Simulation summary

Within MACE-MPA-0 (machine-learned potential), ScInSe3 (P63/mmc) is found to have a C44 of 18.61 GPa and a Hill-averaged Poisson ratio of 0.395.
Within GGA-PBEsol, Mn4LiNaS8 (F-43m) (-0.5% (110) biaxial strain) is found to have a net spin moment of 0.71 Bohr magnetons per atom.
Al3InP2As2 (Pmm2) (-1.6% [100] uniaxial strain) was studied in PBEsol+D3, where its me* equals 0.32 m_0.
Within LAK, potassium tetrathioantimonate (I-43m) is found to have a mean atomic volume of 28.9 Å^3/atom. When K3SbS4 (Cmc21) is measured, the volume is 29.12 Å³/atom (diffraction).
Within GGA-PBE, FeCsS2 (Immm) (+1% [010] uniaxial strain) (remark: doubtful: it relaxed to a cell whose proportions differ from the given one's by over 8%) is found to have a net spin moment of 0.00 Bohr magnetons per atom.
Within GW (G₀W₀@PBEsol), CdSrF4 (R-3m) is found to have a calculated energy band gap of 6.99 eV.
ordered Hf0.25Ti0.75O2 (C222) (+1.5% (010) biaxial strain) was studied in GFN1-xTB (tight binding), where its elastic strain energy equals 2.842 meV atom⁻¹ and its direction-averaged in-plane stress σip (positive for tension) equals 2.862 GPa.
CoMnAs2O7 (C2) was studied in PBE+U, where its a equals 6.752 angstrom, its b equals 8.767 angstrom, its lattice constant c equals 4.853 angstrom and its lattice angle β of the conventional cell equals 102.4 degrees.
Within MACE-MPA-0 (machine-learned potential), cubic ZrO2 (Fm-3m) is found to have a G_Hill of 81.95 GPa, a Hill Young's modulus EH of 219.9 GPa, a C11 of 509.4 GPa, a C12 of 91.94 GPa, a C44 of 38.58 GPa and a Hill-averaged Poisson ratio of 0.341. In experiments on it, the Young's modulus is 200 GPa (cubic, ceramic, 293 K), the C11 is 410 GPa (cubic, single crystal, Y2O3-stabilised, 4-20 wt% Y2O3), the C12 is 110 GPa (cubic, single crystal, Y2O3-stabilised, 4-20 wt% Y2O3), the C44 is 60 GPa (cubic, single crystal, Y2O3-stabilised, 4-20 wt% Y2O3) and the Poisson's ratio is 0.31 (cubic, 298 K). In experiments on ZrO2 (baddeleyite, P21/c), the shear modulus is 97 GPa.
Within GGA-PBEsol, Zr2HfN3 (C2/m) (-3% [001] uniaxial strain) is found to have a density of states within about 0.4 eV of the Fermi energy of 0.307 states/eV per atom, an elastic strain energy of 12.29 meV atom⁻¹ and a stress along the uniaxial loading direction (positive for tension) of -11.38 GPa.
Within GGA-PBE, Sn4Mn3La3 (Fdd2) is found to have a net spin moment of 0.00 Bohr magnetons per atom.
Within PBE+D3(BJ), 3R-molybdenum(IV) sulfide (R3m) is found to have an a of 3.152 angstrom, a lattice constant c of 17.96 angstrom, a crystallographic density Dx of 5.160 g/cc, an average nearest-neighbour interatomic distance of 2.399 angstrom, a minimum first-shell coordination distance d_min of Mo of 2.398 angstrom and a maximum distance from Mo to its first-shell neighbors of 2.399 angstrom. In experiments on MoS2 (R3m), a = 3.16, c = 18.45 Å (molybdenite-3R) and the density is 5.0098 g/cm³ (3R, single crystal).
ferroelectric lithium metaniobate (R3c) (-0.5% [1-100] uniaxial strain) was studied in GGA-PBE, where its mean atomic volume equals 10.8 Å^3/atom. In experiments on unstrained LiNbO3 (R3c), the volume is 10.55 Å³/atom (diffraction).
ordered Mg0.5Cd0.5S (R-3m) (-0.75% (0001) biaxial strain) was studied in GGA-PBE, where its static dielectric constant κ equals 23.8.
Within GGA-PBE, ordered Ge0.3Si0.7 (Cm) (-1.6% [010] uniaxial strain) is found to have a calculated energy band gap of 0.27 eV. As measured, Ge0.3Si0.7 (alloy, amorphous) has an optical gap of 1.5 eV (film, hydrogenated (a-Si1-xGex:H)).
Within GGA-PBE, GeSiO4 (C2) (+1.5% uniaxial strain along [100]) is found to have a mean atomic volume of 16.0 Å^3/atom.